Pt5AuP (space group P4/mmm); LDA (VWN); density of states within about 0.2 eV of the Fermi energy 0.704 states/eV per atom
Al1 Ir6 Zr1 (space group P4/mmm); LDA (remark: doubtful: it includes the strain energy of another functional's geometry); formation enthalpy -0.6 eV per atom
Co2 Ga3 (space group P-3m1), +2% strain applied along the [0001] axis; r²SCAN; density of states within about 0.2 eV of the Fermi energy 0.811 states/eV per atom; strain-induced change in total energy 4.380 meV per atom; uniaxial tensile stress (negative in compression) 5.361 GPa
Al4 Co1 Cu2 Pt1 (space group P4mm); PBEsol; compression modulus 156 GPa
Ni3Se (space group Cmcm); AM05 (remark: doubtful: it includes the strain energy of another functional's geometry); formation enthalpy 0.0 eV per atom
MgZrPdCd (space group F-43m); WC; volume 18 A^3/atom
U2RhMg8 (space group P4/mmm); PET-OMat-S (machine-learned potential); compression modulus 43 GPa
C1 O2 (space group Pbcn), at 0.5 GPa; r²SCAN; computed lowest direct bandgap 7.253 eV
Cl6 Rb2 Se1 (space group Fm-3m); PET-MAD-S 1.6 (machine-learned potential); G_VRH 8.20 GPa; polycrystalline Young's modulus (Hill) 20.71 GPa; c11 22.09 GPa; c12 10.80 GPa; c44 10.53 GPa; isotropic Poisson ratio (VRH) 0.263
Al1 C3 Cr2 Ta2 (space group P6₃/mmc); r²SCAN; net magnetic moment μ 0.4 Bohr magnetons per atom
AlB2-type TiB2 (space group P6/mmm), +2.4% uniaxial strain along [11-20]; PET-OMat-S (machine-learned potential); volume 9 A^3/atom [experiment: unstrained TiB2 (P6/mmm): volume = 8.55 Å³/atom (diffraction)]
Sb1 Se2 (space group R-3m); vdW-DF-cx (remark: doubtful: it includes the strain energy of another functional's geometry); formation enthalpy -0.2 eV per atom
Bi1 Cu1 O2 (space group R-3m); GAM; compression modulus 88 GPa
SrHgF4 (space group Cmcm); PET-MAD-S 1.6 (machine-learned potential); lowest optical phonon frequency at Γ (imaginary shown as negative) -94.31 cm-1
Cu1 H4 N1 Te4 W1 (space group I-4); SCAN+rVV10; formation enthalpy -0.1 eV per atom
O (space group Cmcm); rev-vdW-DF2; computed lowest direct bandgap 1.077 eV
Ga4 In1 P3 Sb2 (space group Imm2), +1.6% strain applied along the [001] axis; LAK; computed electronic band gap 0.5 eV
In4 Li1 Mg1 Sr6 (space group C2/m); PBEsol; volume 33 A^3/atom
oxyvanite (V₃O₅), at 5 GPa; PBEsol; volume 10 A^3/atom [experiment: V3O5 (C2/c) at ambient pressure: volume = 10.17 Å³/atom (diffraction)]
Mn3Sn (space group Pm-3n), on the lattice of V3Sn; WC; net magnetic moment μ 2.4 Bohr magnetons per atom
C6 Nb1 Si3 Ti2 (space group P3m1); PET-OMat-S (machine-learned potential); volume 12 A^3/atom
As3 Fe2 P5 Si8 (space group P1), P1 configuration, 53% heteroatomic pairs; MS0 (remark: doubtful: it includes the strain energy of another functional's geometry); energy relative to the P1 ordering with 58% unlike pairs -8.964 meV per atom
Mn1 Ni5 (space group P-62m); PET-OMat-S (machine-learned potential); formation enthalpy 0.0 eV per atom
Ca4 O10 Zr3 (space group I4/mmm), at 2 GPa; PBEsol; electron effective mass 0.52 m0
CH₂ClI (space group Pna2₁); r2SCAN+D3(BJ); electron effective mass 1.37 m0
Co4Al3Ge (space group Pmmm), -1% uniaxial strain along [001]; PBEsol; distance from Al to its farthest first-shell neighbor 2.865 Å; mean lateral strain ε_lat 0.278 %
Li4 Sc3 (space group I4/mmm); HSE03; volume 21 A^3/atom
Mo2S3 (space group P21/m), +0.75% biaxial strain in the (001) plane; PBEsol (remark: doubtful: the average over energy may be far from the value at the Fermi level itself, and can even change the other way); density of states within about 0.2 eV of the Fermi energy 0.427 states/eV per atom
Cu2 Mg1 O4 Ti1 (space group I-4); PBEsol; formation enthalpy -1.9 eV per atom
Ru3 V1 (space group P6₃/mmc), under +3.6% shear between [0001] and [11-20]; PBEsol; computed electronic band gap 0.0 eV
Bi2 O8 Ta1 V1 (space group P2/c); SevenNet-l3i5+D3(BJ) (machine-learned potential); volume 15 A^3/atom
Ba1 S4 Sr1 Zr1 (space group I4mm); SevenNet-l3i5 (machine-learned potential) (remark: without LO-TO splitting); ω_max(Γ) 348 cm-1